Simulation summary

Compound & Symmetry & Case & Theory & Remark & Result & experiment \\
\hline
lanthanum lutetium oxide & #156 & - & rSCAN & doubtful & hole effective mass m$_{h}$* harmonically averaged over directions 1.196 m0 & - \\
MgCdZn2O4 & P3m1 & - & DFT-PBEsol & - & a 3.316 Å; cell parameter along the c axis 10.82 Å; ρ 5.343 g/cc; mean nearest-neighbour distance 1.991 Å; d$_{min}$(Cd–first shell) 2.145 Å; longest center-to-vertex distance in the Cd coordination polyhedron 2.215 Å & - \\
Al2 Rh1 Ru1 & #225 & with the lattice vectors of RuCoAl$_{2}$ & MACE-MPA-0 (machine-learned potential) & - & frequency of the lowest Γ-point optical mode (negative values denote imaginary frequencies) 244.0 cm⁻¹ & - \\
ordered GaSe$_{0.25}$S$_{0.75}$ & - & 2D form, uniaxial strain ε$_{yy}$ = +1.6%, y in-plane and ⊥ shortest lattice vector & r2SCAN+D3(BJ) & doubtful & hole effective mass m$_{h}$* harmonically averaged over directions 2.563 m0 & - \\
nickel(II) oxide & #166 & - & rigid-ion Morse (force field) & - & compression modulus 193 GPa & bulk modulus = 173.7 GPa (298 K, Voigt-Reuss-Hill average of measured pseudocubic elastic constants) \\
Ni3 Pd1 & #12 & - & DFT-PBE & - & d$_{min}$(Pd–first shell) 2.539 Å; longest center-to-vertex distance in the Pd coordination polyhedron 2.705 Å & - \\
alpha-gallium(III) oxide & - & -1% equibiaxial strain in (0001) & HSE06@PBE & - & calculated bandgap energy 4.14 eV & unstrained Ga2O3 (α, corundum, R-3c): band gap = 5.1 eV \\
EuHfO2S & P4/mmm & - & MACE-MPA-0 (machine-learned potential) & - & frequency of the lowest Γ-point optical mode (negative values denote imaginary frequencies) -152.3 cm⁻¹ & - \\
BiBr3 & P6322 & - & r2SCAN+D3(BJ) & - & hole effective mass m$_{h}$* harmonically averaged over directions 2.124 m0 & - \\
CoZnCr4O8 & F-43m & - & DFT-r2SCAN & - & E$_{form}$ -2.19 eV per atom & - \\
Mo1 Re2 Ti1 & #225 & -2% equibiaxial strain in (110) & SCAN & - & calculated bandgap energy 0.00 eV & - \\
ordered PtSi$_{0.25}$Ge$_{0.75}$ & #6 & +3% biaxial strain in (100), no Poisson relaxation & DFT-r2SCAN & - & density of states within about 0.2 eV of the Fermi energy 0.288 states/eV per atom; E$_{strained}$ − E$_{unstrained}$ 28.95 meV atom⁻¹; half-trace of the in-plane stress tensor (compression negative) 8.867 GPa & - \\
ordered Hg$_{0.5}$Mg$_{0.5}$Se$_{0.5}$Te$_{0.5}$ & #160 & shear strain of +2.25% between the [11$\bar{2}$0] and [0001] directions & CHGNet 0.3.0+D3(BJ) (machine-learned potential) & doubtful: it relaxed to a cell whose proportions differ from the given one's by over 8% & frequency of the lowest Γ-point optical mode (negative values denote imaginary frequencies) 15.90 cm⁻¹ & - \\
Al2 Ga1 Lu1 O6 & #146 & +2.4% equibiaxial strain in (10$\bar{1}$0) & DFT-PBE & - & m$_{e}$* 0.35 m0 & - \\
Cu2 Ge1 Mn1 S4 & #31 & shear strain of +3% between the [001] and [100] directions & DFT-PBE & - & magnetic moment 0.62 μ_B/atom & - \\
simple cubic tin & - & - & vdW-DF-cx & - & compression modulus 54 GPa & Sn (β, I41/amd): bulk modulus = 58 GPa \\
Pb3 S2 Se1 & #139 & -1% equibiaxial strain in (001) & PET-OMat-S (machine-learned potential) & without LO-TO splitting & top zone-centre optical mode 169 cm⁻¹ & - \\
ordered CuCl$_{0.5}$Br$_{0.5}$ & #38 & - & PET-OMat-S (machine-learned potential) & - & V/N 18.2 Å³/atom & - \\
In1 N2 Y1 & #129 & -0.75% equibiaxial strain in (001) & HSE06@PBE & - & calculated bandgap energy 1.70 eV & - \\
Pb2HfSnO6 & Pmm2 & +1.6% uniaxial strain along [100] & GLLB-SC & - & calculated bandgap energy 4.29 eV & - \\
hexagonal zirconium monophosphide & - & - & TPSS & doubtful: the average over energy may be far from the value at the Fermi level itself, and can even change the other way & density of states within about 0.2 eV of the Fermi energy 0.276 states/eV per atom & - \\
Ni5 Pd3 Si8 & #8 & -1.5% axial strain in the [001] direction & DFT (LDA) & - & density of states within about 0.4 eV of the Fermi energy 0.262 states/eV per atom; E$_{strained}$ − E$_{unstrained}$ 1.720 meV atom⁻¹; uniaxial stress (tension positive) -2.968 GPa & - \\
C1 Ge2 Si4 Sn1 & #156 & P3m1 site ordering, fraction of unlike pairs = 27% & DFT-PBEsol & - & density of states within about 0.4 eV of the Fermi energy 0.128 states/eV per atom; energy measured from that of the P3m1 ordering with an unlike-pair fraction of 31% -94.55 meV atom⁻¹ & - \\
hafnium disulfide & - & 2D form & DFT (LDA) & - & ionisation energy 6.40 eV & - \\